Calculated properties

[DFT (r2SCAN)] bcc Fe (Im-3m), started as bcc: density of states within about 0.2 eV of the Fermi level = 0.734 states/eV per atom, mean Fermi velocity = 4.494 10⁵ m/s, spin polarisation near the Fermi level = -66.50 %, shear modulus (Hill average) = 69.02 GPa, Young's modulus (Hill average) = 183.4 GPa, elastic constant C11 = 228.0 GPa; vs observed: shear modulus 82 GPa (α, 293 K), Young's modulus 197 GPa (298 K), C11 243.1 GPa (bcc)
[revPBE] CrHfCN (P3m1, #156), lattice fixed to that of HfMoCN (remark: doubtful): density of states within about 0.2 eV of the Fermi level = 0.493 states/eV per atom, mean Fermi velocity = 2.785 10⁵ m/s
[r2SCAN+rVV10] Sn2C3Si3 (Pm, #6) (remark: doubtful: it includes the strain energy of another functional's geometry): formation energy = 0.71 eV per atom
[DFT (PBEsol)] Al4GaP4As (R3m, #160): static dielectric constant = 11.2
[PET-OMat-S (machine-learned potential)] ordered Hf0.25Zr0.75O2 (Pmm2, #25), under biaxial strain of +1% in the (100) plane: volume = 11.6 Å³ per atom
[DFT (PBE)] MnS (P63/mmc, #194), ε_[11-20] = -1.6%, uniaxial: volume = 15.9 Å³ per atom; vs observed: unstrained MnS (F-43m): volume 21.95 Å³/atom (diffraction)
[DFT (r2SCAN)] Al4Ni3 (Cm, #8): density of states within about 0.2 eV of the Fermi level = 0.303 states/eV per atom
[HSE06@PBE] ZrS2, nanosheet, biaxially strained in plane by -1.5%: ionization energy = 7.47 eV
[HSE06+D3(BJ)] 2H-AlCuO2 (P63/mmc, #194), biaxially strained by -3.6% in the (0001) plane, cell otherwise fixed: calculated smallest direct gap = 3.825 eV
[DFT (PBEsol)] Sn3PbS2Se2, sheet, -1.5% biaxial strain in its plane (remark: doubtful): ionization energy = 4.29 eV
[DFT (PBE)] HfTiCN (P4/mmm, #123), under biaxial strain of +1% in the (001) plane (remark: without LO-TO splitting): highest zone-center phonon = 618 cm⁻¹
[HSE06@PBE] ZrHfN2O (Cm, #8), under biaxial strain of +4.5% in the (010) plane: calculated smallest direct gap = 3.163 eV